{"compound": "monoclinic MoAs₂", "space_group": "C2/m", "system": "(001) plane strained biaxially by +0.8%", "method": "DFT-PBEsol", "electronic density of states near the Fermi level (within about 0.2 eV) [states/eV per atom]": 0.368, "energy difference ΔE with respect to the unstrained lattice [meV atom⁻¹]": 1.984, "mean in-plane stress (negative in compression) [GPa]": 2.341}
{"compound": "hexagonal FeGe", "space_group": "P6/mmm", "method": "PBEsol+SOC", "electronic density of states near the Fermi level (within about 0.2 eV) [states/eV per atom]": 0.834, "largest local spin magnetic moment μ_spin [μ_B]": 1.466, "magnitude of the largest atomic orbital magnetic moment [μ_B]": 0.046, "measured": "ordered moment = 1.5 μB (B35-type hexagonal kagome (CoSn type), single crystal, for Fe, neutron scattering)"}
{"compound": "Mo4Pt3Ir", "space_group": "Cmm2", "method": "DFT-HSE06", "electronic density of states near the Fermi level (within about 0.2 eV) [states/eV per atom]": 0.432}
{"compound": "tetragonal Ta₃B₂", "space_group": "P4/mbm", "method": "DFT-r2SCAN", "electronic density of states near the Fermi level (within about 0.2 eV) [states/eV per atom]": 0.238}